ordered W0.5Mo0.5Si1.75Ge0.25 (I4mm) (under 3 GPa) was studied in HSE, where its volume equals 13 Å^3/atom.
Within rigid-ion Morse (force field), anticotunnite lithium oxide is found to have a volume of 8 Å^3/atom. In experiments on Li2O (Fm-3m), the volume is 8.19 Å³/atom (diffraction).
Within PET-OMAD-S (machine-learned potential), Sc6Al2CN (Fm-3m) is found to have an E_f of -0.9 eV per atom.
Within HSE, open-framework silicon (Si24) (under biaxial strain of +1% in the (010) plane, other dimensions fixed) is found to have an average nearest-neighbor distance of 2.350 Å, a distance from silicon to the closest atom in its first coordination shell of 2.342 Å and a maximum first-shell bond length around silicon of 2.388 Å.
NaO2Cl (C2/c) (+1% uniaxial deformation along [001]) was studied in r²SCAN, where its static εr equals 4.
Within LDA, LaAuO (P4/nmm) is found to have an incompressibility of 92 GPa.
Rb2Cd2OSe2 (C2/m) was studied in r²SCAN, where its effective mass of electrons equals 0.23 m_e.
SrCa2NP (P4/mmm) was studied in PET-OMAD-S+D3(BJ) (machine-learned potential) (remark: without LO-TO splitting), where its highest optical phonon frequency at Γ equals 379 cm-1.